{"compound": "TiSn3S8", "space_group": "C2/m, No. 12", "system": "chromium substituting for tin (Cr_Sn) (site 1 of 2), 1 in 6", "method": "DFT-HSE06", "remark": "doubtful: the moment doesn't fit the electron count, so bands are partly filled on this k-mesh", "computed largest gap near EF [eV]": 0.580, "computed HOMO-LUMO energy gap ΔEHL [eV]": 0.000, "M_tot per cell [μB]": 2.5, "max. atomic spin moment ms [μB]": 3.025}
{"compound": "InSiTe3", "space_group": "P-31m, No. 162", "system": "calcium substituting for indium (Ca_In), 1 in 6", "method": "r²SCAN+rVV10", "computed largest gap near EF [eV]": 0.805, "computed HOMO-LUMO energy gap ΔEHL [eV]": 0.000}
{"compound": "Cd3HgSe4", "space_group": "Pmn21", "system": "Bi substituting for Se (site 1 of 3), 1 in 16", "method": "DFT-r2SCAN", "computed largest gap near EF [eV]": 0.204, "computed HOMO-LUMO energy gap ΔEHL [eV]": 0.000}
{"compound": "chalcopyrite CuBSe2", "system": "zinc substituting for copper (Zn_Cu), 1 in 10", "method": "DFT-PBEsol", "computed largest gap near EF [eV]": 1.306, "computed HOMO-LUMO energy gap ΔEHL [eV]": 0.000}
{"compound": "chalcopyrite CuAlS2", "space_group": "I-42d, No. 122", "system": "tungsten substituting for aluminum (W_Al), 1 in 8", "method": "DFT-HSE06", "remark": "doubtful", "computed largest gap near EF [eV]": 1.116, "experiment": "undoped CuAlS2 (chalcopyrite, I-42d): band gap = 3.49 eV"}
{"compound": "La2Se3", "space_group": "P2_1/m, No. 11", "method": "DFT-HSE06", "computed largest gap near EF [eV]": 1.430, "computed HOMO-LUMO energy gap ΔEHL [eV]": 1.430, "experiment": "La2Se3 (I-43d): band gap = 2.3 eV"}
{"compound": "tetragonal Rb2KInF6", "system": "lead substituting for indium (Pb_In), 1 in 4", "method": "r²SCAN+rVV10", "computed largest gap near EF [eV]": 2.836, "computed HOMO-LUMO energy gap ΔEHL [eV]": 0.576}
{"compound": "ordered PbS0.5Te0.5", "space_group": "P1, No. 1", "method": "DFT-HSE06", "computed largest gap near EF [eV]": 0.920, "computed HOMO-LUMO energy gap ΔEHL [eV]": 0.920}
{"compound": "IrAlF6", "space_group": "R-3, No. 148", "system": "neutral fluorine-site vacancy (V_F), 32-atom cell", "method": "DFT-HSE06", "computed largest gap near EF [eV]": 2.776, "computed HOMO-LUMO energy gap ΔEHL [eV]": 2.776, "M_tot per cell [μB]": 1, "max. atomic spin moment ms [μB]": 0.567}
{"compound": "BaHfS3", "space_group": "Cmmm", "system": "O substituting for S (6-fold site), 1 in 18", "method": "DFT-HSE06", "computed largest gap near EF [eV]": 2.095, "computed HOMO-LUMO energy gap ΔEHL [eV]": 2.095}
{"compound": "Na2PbMnBr6", "space_group": "R3", "method": "DD-PBE0", "computed largest gap near EF [eV]": 4.457, "computed HOMO-LUMO energy gap ΔEHL [eV]": 4.457, "max. atomic spin moment ms [μB]": 4.657}
{"compound": "Zn2SiO4-V", "system": "indium substituting for zinc (In_Zn) (site 2 of 3), 1 in 8", "method": "DFT-r2SCAN", "computed largest gap near EF [eV]": 2.462, "computed HOMO-LUMO energy gap ΔEHL [eV]": 0.000, "experiment": "undoped Zn2SiO4 (willemite, R-3): band gap = 5.4 eV"}
{"compound": "Ag3NbSe2Te2", "space_group": "Cmm2, No. 35", "system": "lead substituting for silver (Pb_Ag) (site 2 of 2), 1 in 12", "method": "revPBE0", "computed largest gap near EF [eV]": 1.385, "M_tot per cell [μB]": 1, "max. atomic spin moment ms [μB]": 0.317}
{"compound": "chalcopyrite AgGaTe2", "system": "tin substituting for tellurium (Sn_Te), 1 in 16", "method": "mTASK", "computed largest gap near EF [eV]": 0.413, "computed HOMO-LUMO energy gap ΔEHL [eV]": 0.413, "experiment": "undoped AgGaTe2 (chalcopyrite, I-42d): band gap = 1.32 eV (direct)"}
{"compound": "NaCuHf2Se5", "space_group": "P2_1/m, No. 11", "method": "optB88-vdW", "computed largest gap near EF [eV]": 0.597, "computed HOMO-LUMO energy gap ΔEHL [eV]": 0.597}
{"compound": "Rb2SnAs2", "space_group": "Ibam, No. 72", "method": "B1WC", "computed largest gap near EF [eV]": 1.666, "computed HOMO-LUMO energy gap ΔEHL [eV]": 1.666}
{"compound": "LuScHfO5", "space_group": "Cmc2_1, No. 36", "method": "DFT-HSE06", "computed largest gap near EF [eV]": 6.338, "computed HOMO-LUMO energy gap ΔEHL [eV]": 6.338}
{"compound": "Mg3N2", "space_group": "Ia-3", "system": "Ni substituting for Mg, 1 in 24", "method": "MS-PBEl", "computed largest gap near EF [eV]": 1.191, "computed HOMO-LUMO energy gap ΔEHL [eV]": 1.191, "experiment": "undoped Mg3N2 (Ia-3): band gap = 2.8 eV"}
{"compound": "NaNpCO5", "space_group": "Pmn2_1, No. 31", "system": "neutral oxygen-site vacancy (V_O) (site 1 of 4), 32-atom cell", "method": "DFT-PBEsol", "computed largest gap near EF [eV]": 1.364, "computed HOMO-LUMO energy gap ΔEHL [eV]": 0.160}
{"compound": "Li2FeAlO4", "space_group": "Pmn2_1, No. 31", "system": "sulfur substituting for oxygen (S_O) (site 2 of 3), 1 in 16", "method": "DFT-HSE06", "computed largest gap near EF [eV]": 3.363, "computed HOMO-LUMO energy gap ΔEHL [eV]": 3.363, "M_tot per cell [μB]": 20, "max. atomic spin moment ms [μB]": 4.151}
{"compound": "MgSe2", "space_group": "Pnnm, No. 58", "system": "neutral magnesium self-interstitial (Mg_i), 24-atom cell", "method": "DFT-PBEsol", "computed largest gap near EF [eV]": 0.842, "computed HOMO-LUMO energy gap ΔEHL [eV]": 0.842}
{"compound": "VAl2Cl8", "space_group": "C2/c, No. 15", "system": "neutral vanadium-on-aluminum antisite defect, 44-atom cell", "method": "M06-SX", "computed largest gap near EF [eV]": 3.293, "computed HOMO-LUMO energy gap ΔEHL [eV]": 3.293, "M_tot per cell [μB]": 14, "max. atomic spin moment ms [μB]": 2.715}
{"compound": "Ga7AlP4As4", "space_group": "R3m", "method": "MS0", "computed largest gap near EF [eV]": 1.547, "computed HOMO-LUMO energy gap ΔEHL [eV]": 1.547}
{"compound": "post-perovskite MgSiO3", "system": "tantalum substituting for magnesium (Ta_Mg), 1 in 12", "method": "DFT-r2SCAN", "computed largest gap near EF [eV]": 4.391, "computed HOMO-LUMO energy gap ΔEHL [eV]": 0.884, "experiment": "undoped MgSiO3 (enstatite, Pbca): band gap = 8.8 eV (300 K, normal-incidence specular reflectance)"}